Calculated properties

TmPt3 (space group Pm-3m) by vdW-DF-cx => heat of formation -1.1 eV atom⁻¹; vs expt.: formation enthalpy -364.4 kJ/mol (powder, direct synthesis calorimetry)
Bi4O3(BO3)2 (space group P21/c, no. 14) by DFT-r2SCAN => heat of formation -1.8 eV atom⁻¹
Ba4Ge3S9Cl2 (space group P63) by DFT-PBE => heat of formation -1.4 eV atom⁻¹
AgBiP2Se6 (space group R-3, no. 148) by vdW-DF2 => heat of formation -0.2 eV atom⁻¹
antifluorite Na2O by vdW-DF2 => heat of formation -1.5 eV atom⁻¹; vs expt.: formation enthalpy -414.22 kJ/mol, or -1.431 eV/atom (298.15 K)
calomel (HgCl) by PET-OMATPES (a learned potential that was trained on r²SCAN), at its own relaxed structure and not DFT's => heat of formation -0.7 eV atom⁻¹; vs expt.: formation enthalpy -265 kJ/mol for Hg2Cl2 (298 K)
β-Ga2O3 by SCAN => heat of formation -2.0 eV atom⁻¹; vs expt.: formation enthalpy -260.3 kcal/mol (β, 298 K)
Li2O (space group Fm-3m, no. 225) by rVV10 => heat of formation -2.0 eV atom⁻¹; vs expt.: formation enthalpy -142.3 kcal/mol (298 K)
KYbSiS4 (space group P21, no. 4) by DFT (LDA) => heat of formation -1.3 eV atom⁻¹
YbB6 (space group Pm-3m, no. 221) by r²SCAN, corrected for spin-orbit coupling => heat of formation -0.5 eV atom⁻¹
PtPb (space group P63/mmc, no. 194) by DFT-r2SCAN => heat of formation -0.3 eV atom⁻¹; vs expt.: formation enthalpy -69.39 kJ/mol (high-temperature direct synthesis calorimetry)
farringtonite Mg3(PO4)2 by DFT-r2SCAN => heat of formation -2.9 eV atom⁻¹; vs expt.: formation enthalpy -3745.1 kJ/mol, or -2.9858 eV/atom (powder, 298.15 K, weighted average of calorimetric and third-law values, calorimetry and equilibrium data)
LuCd4O(BO3)3 (space group Cm, no. 8) by BEEF-vdW => heat of formation -2.0 eV atom⁻¹
Fe3Al2Si4 (space group Cmcm, no. 63) by r²SCAN-L => heat of formation -0.3 eV atom⁻¹
B2 RhAl by r²SCAN-L => heat of formation -1.1 eV atom⁻¹; vs expt.: formation enthalpy -212.7 kJ/mol (powder, direct synthesis calorimetry)
SbF3 (space group Ama2, no. 40) by revPBE+D3 => heat of formation -2.2 eV atom⁻¹; vs expt.: formation enthalpy -915.5 kJ/mol (orthorhombic, 298 K)